DFT results

Measurements on unstrained AgGeInSe4 (tetragonal) find a band gap of 1.58 eV. DFT-PBEsol gives tetragonal AgGeInSe4 (I-4) (+1% strain applied along the [001] axis) a calculated band gap of 0.8 eV. DFT-PBEsol gives tetragonal Ca6Cd3In2Mg (I4mm) a volume of 27 Å³/atom. In the lab, AgCNS (C2/c) shows a band gap of 3.4 eV (powder, nanostructure, diffuse reflectance). DSH predicts that rhombohedral AgCNS (R3m) has a calculated band gap of 4.9 eV. MACE-MPA-0 (machine-learned potential) predicts that hexagonal GeLaSi (P6/mmm) has an elastic constant C44 of 53.37 GPa and a Poisson's ratio (Hill average) of 0.359. hybrid DFT (HSE06) predicts that tetragonal FeHgZr2 (P4/mmm) (remark: doubtful: it relaxed to a cell whose proportions differ from the given one's by over 8%) has a formation energy of -0.2 eV/atom. WC gives tetragonal AgBaGaSn2 (I4mm) a density of states within about 0.2 eV of the Fermi level of 0.338 states/eV per atom. rev-vdW-DF2 predicts that rhombohedral AlTe (R3m) has a lowest optical phonon at the zone centre (negative if imaginary) of 47.91 cm⁻¹, a mean lattice thermal conductivity at 300 K of 12.86 W/(m K), a lattice thermal conductivity across the c axis at 300 K of 18.46 W/(m K) and a mean lattice thermal conductivity at 300 K with a single isotope of each element of 14.23 W/(m K). Experiment gives unstrained CaO6V2 (monoclinic, C2/m) a static permittivity of 10.2 (ceramic, microwave frequency, 95.5% dense). DFT-PBEsol gives monoclinic CaO6V2 (C2/m) (uniaxial strain ∥ [001]: +1%, transverse dimensions constant) (remark: doubtful: a control may not isolate what it is meant to, or may not be quite as described) a static dielectric constant of 11. DFT (LDA) gives rhombohedral CSbTi2 (R-3m) a density of states within about 0.2 eV of the Fermi level of 0.831 states/eV per atom and a mean Fermi velocity of 3.842 10⁵ m/s. MACE-MPA-0 (machine-learned potential) predicts that triclinic Ag4Hg2Se3Si2Te5 (P1) has a bulk modulus of 36 GPa. DFT (r2SCAN) predicts that cubic NiPt3Si8 (Pm-3m) (remark: without LO-TO splitting) has a highest zone-center phonon frequency of 416 cm-1. DD-RSH-CAM gives monoclinic BiF8MgSb (Cm) a calculated smallest direct gap of 8.262 eV. DFT (LDA) predicts that cubic ordered Rb1.25Li0.75O (P-43m) has a mean electron effective mass of 0.39 m_e. hybrid DFT (HSE06) gives rhombohedral Al2As3In3P2 (R3m) ((0001) biaxial strain, ε = -0.5%) a lowest optical phonon at the zone centre (negative if imaginary) of 38.30 cm⁻¹. PET-OMat-S (machine-learned potential) predicts that V2PtSi2 (Immm) (on the lattice of V2NiSi2) (remark: without LO-TO splitting) has a highest zone-center phonon frequency of 664 cm-1. optB88-vdW gives monoclinic Bi2CrCuO6 (C2/m) a net magnetic moment of 0.2 μB/atom. DFT (r2SCAN) predicts that SnCdHgZnS4 (Pm) has a static dielectric constant of 9. PET-MAD-S 1.6 (machine-learned potential) predicts that orthorhombic AlInRaTe4 (I222) (+2.4% strain applied along the [100] axis) has a lowest optical phonon at the zone centre (negative if imaginary) of 19.88 cm⁻¹. SevenNet-0 (machine-learned potential) predicts that tetragonal GeTiV (I4/mmm) has a volume of 15 Å³/atom. hybrid DFT (HSE06) gives tetragonal AsBaCa2P (P4mm) (constrained to the BaCa2PSb lattice) a calculated band gap of 2.0 eV. MACE-MPA-0 (machine-learned potential) predicts that tetragonal CoFeGe2Sc (I-4m2) has a lowest optical phonon at the zone centre (negative if imaginary) of 107.3 cm⁻¹. HSE06+BSE gives Cs2RbI3 (P-3m1) a binding energy of the lowest direct exciton of 0.754 eV, an energy of the lowest bright exciton of 4.061 eV and a refractive index at 589 nm with excitons of 1.890. DFT (r2SCAN) gives tetragonal Ni2PdSi2 (P4/mbm) a formation energy of -0.5 eV/atom. PBEsol+U gives wurtzite OZn (under biaxial strain of -3% in the (10-10) plane, other dimensions fixed) a lowest optical phonon at the zone centre (negative if imaginary) of 91.22 cm⁻¹.